First-principles data

* LiCaAs (space group No. 187): PET-OMat-S (machine-learned potential) bulk modulus 42 GPa
* CsLi2TeBr (space group I4mm): PET-OMAD-S (machine-learned potential) formation energy -1.33 eV/atom
* BaIrNiGa (space group No. 160): HSE06 formation energy -0.33 eV/atom
* hexagonal FeGe (space group P6/mmm), -3% biaxial strain in the (10-10) plane: HISS magnetic moment 1.33 μB/atom [lab value: unstrained FeGe (cubic B20, P213): saturation moment per atom 0.5 μB]
* LaPdHgGa2 (space group No. 22): r2SCAN+SOC volume 20.9 Å³/atom
* AlLaPt (space group No. 129): PBEsol (remark: without LO-TO splitting) highest zone-center phonon 293 cm-1
* Ti2Rh2BiAs (space group No. 115): PBEsol calculated band gap 0.72 eV
* indium antimonide (space group No. 63), +3.6% (010) biaxial strain: r2SCAN volume 30.3 Å³/atom [lab value: unstrained InSb (F-43m): volume 33.98 Å³/atom (diffraction)]